DFT results

spinel Mg₂GeO₄, under 9 GPa pressure by rigid-ion Morse (force field) -> average volume per atom 9.9 Å^3/atom [expt.: Mg2GeO4 (Fd-3m) at ambient pressure: volume = 10.01 Å³/atom (diffraction)]
triclinic GaInAs₂O₈ (space group P1̄) by HSE06 -> calculated direct band gap 2.853 eV, hole eff. mass (directional harmonic avg.) 1.445 m₀
hexagonal RhCaP (space group P6₃/mmc) by PET-OMat-S (machine-learned potential) -> modulus of rigidity (Hill average) 43.72 GPa, Hill Young's modulus EH 113.7 GPa, elastic stiffness constant C11 202.7 GPa, elastic stiffness constant C12 117.4 GPa, elastic stiffness constant C13 24.12 GPa, elastic stiffness constant C33 153.4 GPa
HfAsP (space group P4/nmm) by PBEsol -> formation energy per atom -0.92 eV atom⁻¹
rhombohedral B₄P₂AsSb (space group R3m), under 6 GPa pressure by OFR2 -> average volume per atom 13.2 Å^3/atom
Sr4SiGeO8 (space group F222) by r²SCAN+SOC -> average volume per atom 15.6 Å^3/atom
SrPtO3 (space group Imma), -2% biaxial strain in the (100) plane by HSE06 -> calculated direct band gap 1.325 eV, energy relative to the unstrained structure 11.30 meV atom⁻¹, average in-plane stress (tensile positive) -7.558 GPa
cubic SnGaCu (space group F4̄3m) by PET-OMAD-S (machine-learned potential) -> average volume per atom 18.7 Å^3/atom
monoclinic PdTe₅ (space group P2/m), +1.8% shear deformation between [100] and [010] by PBEsol (remark: without LO-TO splitting) -> highest Γ-point phonon frequency 178 cm-1
cubic AgI (space group Fm3̄m) by r²SCAN+D3(BJ) -> ω_max(Γ) of the simulation cell 110.6 cm-1
CH3Cl (space group Cmc21), at 3 GPa by r²SCAN+D3(BJ) -> lowest ω_opt(Γ) (< 0 if imaginary) 110.5 cm-1
hexagonal Mg₅Si (space group P6̄2m) by r2SCAN -> mean free path le of conduction electrons at 300 K 10.05 nm
Rb4AlGa3Si2Ge2 (space group Imm2) by r²SCAN50 (remark: doubtful: the k-mesh, or the interpolation on it, may be too coarse) -> calculated direct band gap 2.217 eV
orthorhombic BSeCl (space group Amm2) by PET-OMAD-S+D3(BJ) (machine-learned potential) (remark: doubtful: it relaxed to a cell whose proportions differ from the given one's by over 8%) -> lowest ω_opt(Γ) (< 0 if imaginary) 71.02 cm-1
orthorhombic AlAu (space group Pnma) by HSE06 -> density of states N(E) averaged over approximately EF ± 0.2 eV 0.202 states/eV per atom
hexagonal CdCaNH (space group P6₃mc) by PBEsol+D3(BJ)-ATM -> conduction-band effective mass 0.23 m₀
orthorhombic ZnBa₂O₃ (space group Immm), fixed Sr₂ZnO₃ cell by HSE06 -> mean nearest-neighbor separation 2.169 Å, mean bond length between the Ba site and its 7 nearest neighbours 2.624 Å
hexagonal Pt₅W (space group P6̄2m) by EAM (force field) -> average volume per atom 15.7 Å^3/atom
orthorhombic SnAu₂Ba₂ (space group Immm), (100)-plane biaxial strain: +3% by PBEsol -> average volume per atom 30.0 Å^3/atom
defect chalcopyrite Al₂CdTe₄ by DD-RSH-CAM -> calculated band gap Eg 2.70 eV
tetragonal AuNb₇ (space group P4/mmm) by PBEsol -> density of states N(E) averaged over approximately EF ± 0.2 eV 0.885 states/eV per atom, modulus of rigidity (Hill average) 47.93 GPa, Hill Young's modulus EH 132.6 GPa, elastic stiffness constant C11 262.6 GPa, elastic stiffness constant C12 153.7 GPa, elastic stiffness constant C13 148.9 GPa
monoclinic CuW₇ (space group C2/m), fixed W₇Ag cell by HSE06 -> calculated band gap Eg 0.00 eV
orthorhombic Ca₂K₂IBr₅ (space group Amm2) by PBEsol -> modulus of rigidity (Hill average) 6.08 GPa, Hill Young's modulus EH 16.46 GPa, ω_max(Γ) of the simulation cell 213.0 cm-1, KCaBr₃–KCaI₃ mixing energy (Cmcm endmembers as reference) 7.850 meV atom⁻¹, Voigt-Reuss-Hill Poisson ratio ν_VRH 0.353, longitudinal sound velocity vl (polycrystalline) 2.774 km/s
monoclinic WTiC (space group Cm) by HSE06 (remark: doubtful: it includes the strain energy of another functional's geometry) -> formation energy per atom -0.54 eV atom⁻¹